Calculated properties

rev-vdW-DF2 gives MnAuP in P-62m (using the MnNiP cell parameters) a net magnetic moment μ of 0.44 μB/atom.
r²SCAN0 predicts that CdMn2O4 (cadmium manganite) in I4_1/a (remark: not the ground state) has a net magnetic moment μ of 1.14 μB/atom.
PBE+U gives CoO (cobalt(II) oxide) in R3m (-1% biaxial strain parallel to (0001)) a net magnetic moment μ of 0.00 μB/atom.
PBE+U gives CoTlCrO4 in Imma a net magnetic moment μ of 0.00 μB/atom.
DFT-PBE predicts that PrRu3C2 in P6/mmm has a net magnetic moment μ of 0.29 μB/atom.
DFT-r2SCAN gives ScMnAl2O6 in Pc a net magnetic moment μ of 0.40 μB/atom.
vdW-DF-cx gives TiVCl6 in P-31m (uniaxial strain ∥ [0001]: +0.8%) a net magnetic moment μ of 0.25 μB/atom.
DFT-PBEsol predicts that Rh2CoNiAl4 in P4/mmm has a net magnetic moment μ of 0.02 μB/atom.
DFT-r2SCAN gives Bi2V2O7 in Fd-3m a net magnetic moment μ of 0.18 μB/atom.
DFT-PBE predicts that FeCoPtNi in Pmmm (under 1.5 GPa) has a net magnetic moment μ of 1.38 μB/atom. Experiment gives Fe0.25Co0.25Ni0.25Pt0.25 (alloy, Fm-3m) at ambient pressure a saturation moment per atom of 1.464 μB (magnetization isotherm at 50 K).
DFT-PBE predicts that WVS4 in P-3m1 has a net magnetic moment μ of 0.14 μB/atom.
DFT-PBE predicts that NiAg in P-6m2 (remark: doubtful) has a net magnetic moment μ of 0.09 μB/atom.
PBE+U gives Rb2KNi2F7 in I4/mmm a net magnetic moment μ of 0.00 μB/atom.
PBE+U gives LiFe3O2F6 in P2_1/c a net magnetic moment μ of 0.00 μB/atom.
DFT (LDA) predicts that tetragonal SRO in I4/mcm (uniaxially strained by +3% along [110], zero transverse strain) has a net magnetic moment μ of 0.29 μB/atom. In experiments on unstrained SrRuO3 (perovskite), the saturation moment per atom is 0.32 μB (approximate, ground state).
MS2 predicts that R-phase bismuth ferrite (-3% biaxial strain parallel to (10-10)) (remark: not the ground state) has a net magnetic moment μ of 0.20 μB/atom. Experiment gives BiFeO3 (perovskite) a saturation moment per atom of 0.01 μB (in a saturating field, 5 K, weak ferromagnetism of canted antiferromagnet, epitaxial film, SQUID magnetometry).